DFT results

intermetallic Sc2ZnGa (Fm-3m); WC; density of states within about 0.4 eV of the Fermi level: 0.657 states/eV per atom
gold aluminum sulfide (AuAlS2) (R-3m), (11-20)-oriented surface, 12.3 Å thin film; DFT (r2SCAN); surface energy: 0.58 J/m²
intermetallic TiCoAl (I4mm), V_Co^{×} defect, supercell size: 27 atoms; HSE12s; density of states within about 0.4 eV of the Fermi level: 0.561 states/eV per atom
aluminum indium arsenide (AlIn2As3) (Cmc2_1); HISS; computed band gap: 1.66 eV
HfZrSnS2Se4 (Cm); r2SCAN+D3(BJ) (remark: doubtful); mean electron effective mass: 0.46 electron masses
titanium(IV) sulfide (C2/m), two-dimensional crystal, 1L; DFT (LDA); density of states within about 0.2 eV of the Fermi level: 0.218 states/eV per atom
intermetallic Hf2Pd2Au(001) surface (Cmcm), 9.7 Å thin film; HSE03; work function: 4.18 eV
barium calcium cadmium arsenide (BaCaCdAs2) (Cmc2_1), (100)-oriented surface, 6.6 Å thin film; hybrid DFT (HSE06); computed smallest direct gap: 0.974 eV
vacancy-ordered double perovskite rubidium hexabromopalladate(110) surface, 7.3 Å thin film; HISS; computed smallest direct gap: 2.427 eV
intermetallic NbV2Ga2, (001) slab, film thickness ca. 10 Å, Miller indices {110} in the underlying tetragonal lattice, Ta substitution at the outermost V positions; HSE12s (remark: doubtful: the cells may be in different spin or electronic states, so their differences needn't come from the stated change); density of states within about 0.2 eV of the Fermi level: 0.577 states/eV per atom
zirconium niobium nitride (ZrNb2N3) (P-6m2), V_N^{×} defect (site 2 of 3), 48-atom simulation cell, with respect to the elemental phases; DFT-PBEsol; formation energy: 3.09 eV
cubic BZO (Pm-3m), H_O defect, 1 out of 24; hybrid DFT (HSE06); computed widest gap near the Fermi level: 4.679 eV; computed gap between filled and empty levels: 0.000 eV [experimental value: undoped BaZrO3 (perovskite, Pm-3m): band gap = 5.0 eV (powder, optical spectroscopy)]